Simulation summary

Task: estimate the PET-OMat-S (machine-learned potential) result for tetragonal Pt₂Si.
Answer: volume per atom 15.7 A^3/atom
Measurements on it find a volume of 15.49 Å³/atom (diffraction).

Q: What does revPBE give for trigonal Ga2 N1 P1 (P3m1, No. 156) (+3% (0001) biaxial strain) (remark: doubtful: it includes the strain energy of another functional's geometry)?
A: The energy difference ΔE with respect to the unstrained lattice is 10.22 meV per atom.

Q: What does revPBE give for rock-salt HfN (Fm-3m) (remark: doubtful)?
A: The avg. Fermi velocity vF is 10.52 10⁵ m/s.

Q: What does r²SCAN give for orthorhombic O9 Pb3 Ti1 Zr2 (Amm2, No. 38) (-1.5% (100) biaxial strain)?
A: The volume per atom is 13.7 A^3/atom.